HSEsol predicts that ordered SrZr0.5Ti0.5O3 [P4/mmm] has a calculated lowest direct bandgap of 3.567 eV.

LDA gives Sr2ZrSnO6 [I4/m] (on the lattice of Sr2ZrPbO6) a calculated lowest direct bandgap of 3.670 eV.

PBE predicts that GeSiO4 [C2] has a calculated VBM–CBM gap of 4.16 eV.

PBE predicts that antiperovskite Fe3RhN [Pm-3m] (+1% biaxial strain in the (001) plane) has a net magnetization of 1.83 Bohr magnetons per atom. When unstrained Fe3RhN (Pm-3m) is measured, the net moment is 1.66 μB/atom (from the saturation magnetisation).

PBEsol gives a sheet of InScSTe2 (-2% biaxial strain in its plane) (remark: without LO-TO splitting) a highest Γ-point phonon frequency of 295 cm-1.

PBE predicts that Ga3P2As [Imm2] (on the lattice of In3P2As) has a mean nearest-neighbor separation of 2.585 angstrom and an average nearest-neighbor distance at the 4-coordinate Ga site of 2.613 angstrom.

PBEsol gives Ti4C3N [Pm-3m] a density of states within about 0.2 eV of the Fermi energy of 0.222 states/eV per atom, a Hill-averaged shear modulus GH of 206.8 GPa, a VRH Young's modulus of 496.5 GPa, an elastic stiffness coefficient c11 of 582.9 GPa, an elastic stiffness coefficient c12 of 122.8 GPa and an elastic stiffness coefficient c44 of 192.6 GPa.

SevenNet-l3i5 (machine-learned potential) gives PdAu6AgIn2 [P3m1] (at 2 GPa) a volume of 20.4 Å³ per atom.

HSE06 gives a sheet of GeSe an ionization potential of 4.82 eV.

PET-OMat-S (machine-learned potential) predicts that V2STe2 [P-6m2] has a compression modulus of 34 GPa.

PBE predicts that Li2ZnVO4 [P-6m2] has a volume of 10.4 Å³ per atom.

PBE gives La3FeAl2O9 [P4/mmm] (-3% uniaxial strain along [001]) (remark: doubtful: the k-mesh, or the interpolation on it, may be too coarse) a degree of spin polarisation around EF of -67.08 % and a max. atomic spin moment ms of 2.105 μ_B.

PBE gives LuGaO3 [P63/mmc] (-0.8% biaxial strain in the (11-20) plane) a lattice constant a of 3.444 angstrom, a lattice constant c of 11.63 angstrom, a density ρ of 8.073 g/cm^3, a mean nearest-neighbor separation of 1.994 angstrom, a shortest Lu–neighbor distance in the first coordination shell of 2.219 angstrom and a d_max from Lu to its first coordination shell of 2.231 angstrom. Experiment gives unstrained LuGaO3 (phase not stated) a density of 8.8 g/cm³.

PBEsol predicts that C15 ZrMn2 [Fd-3m] has a density ρ of 8.023 g/cm^3, a mean nearest-neighbor separation of 2.592 angstrom, a lattice constant a of 6.931 angstrom and an average nearest-neighbor distance at the 6-coordinate Mn site of 2.451 angstrom.

GFN1-xTB (tight binding) predicts that ordered Ge0.8Si0.2 [C2/m] (-0.8% biaxial strain in the (100) plane) has an E_strained − E_unstrained of 1.320 meV per atom and a mean in-plane stress (negative in compression) of -1.113 GPa.

r2SCAN gives WP [I41md] a volume of 14.5 Å³ per atom. As measured, WP (Pnma) has a volume of 14.39 Å³/atom (diffraction).

optB88-vdW predicts that In6TeSSe4 [Cm] (remark: doubtful: it includes the strain energy of another functional's geometry) has a heat of formation of -0.48 eV/atom.

PET-OMat-S (machine-learned potential) gives Cr3CuZn4 [Im-3m] a compression modulus of 93 GPa.

PBE gives Al2O3 [R-3] (-4.5% biaxial strain in the (0001) plane) a conduction-band effective mass of 0.41 m_e.

PET-OMAD-S (machine-learned potential) gives Pb3Si5 [R3m] a compression modulus of 53 GPa.

r2SCAN gives Ba2CuTeSe6 [I4/m] (at 0.5 GPa) a density of states within about 0.2 eV of the Fermi energy of 0.231 states/eV per atom.

PBEsol predicts that PdCo2Ni [P21/m] (+2% biaxial strain in the (100) plane, other dimensions held) has a net magnetization of 1.10 Bohr magnetons per atom.

PBEsol gives HgMnSSe [Cm] a shortest Mn–neighbor distance in the first coordination shell of 2.331 angstrom and a d_max from Mn to its first coordination shell of 2.505 angstrom.

PET-OMAD-S (machine-learned potential) predicts that ordered Mg0.5Cd0.5SnO3 [Pmn21] has a volume of 11.6 Å³ per atom.